First-principles data

Within SevenNet-l3i5 (machine-learned potential), InScO2 [R-3m] is found to have a wavenumber of the lowest-lying optical phonon at the Brillouin zone centre (negative if imaginary) of 95.49 cm^-1.

Ba2SrS3 [P-3m1] was studied in DFT (LDA), where its C13 equals 39.65 GPa, its C33 equals 81.69 GPa, its C44 equals 41.48 GPa, its polycrystalline Poisson's ratio ν (Hill average) equals 0.264, its longitudinal sound speed in the polycrystalline material equals 4.616 km/s and its vt (polycrystal) equals 2.616 km/s.

trisilver arsenate (Ag3AsO4) [P-43n] was studied in DFT-PBEsol, where its cell volume per atom equals 14.1 Å³ per atom. In the lab, it shows a volume of 14.31 Å³/atom (diffraction).

Within DFT-PBEsol, CaSrGe [F-43m] is found to have a direction-averaged hole mass mh (harmonic mean) of 0.498 m_0, a Hill-averaged shear modulus GH of 19.49 GPa, a VRH-averaged elastic modulus E of 48.91 GPa, a C11 of 73.66 GPa and a C12 of 12.99 GPa.

CsCl-type cobalt monosilicide [Pm-3m] (+0.5% uniaxial strain along [001]) was studied in PBEsol+SOC, where its mean density of states in a window of roughly ±0.2 eV centred on EF equals 0.894 states/eV per atom, its largest single-site spin moment (m_max) equals 0.471 Bohr magnetons and its magnitude of the largest atomic orbital magnetic moment equals 0.013 Bohr magnetons.

MgYCu2Si2 [P-3m1] was studied in MS-PBEl (remark: doubtful: it includes the strain energy of another functional's geometry), where its formation energy per atom equals -0.42 eV atom⁻¹.

Li2TlAs [Fm-3m] was studied in DFT (LDA), where its cell volume per atom equals 17.4 Å³ per atom.

NaIn2Cl3 [Immm] was studied in r2SCAN+rVV10, where its theoretical energy gap equals 1.43 eV.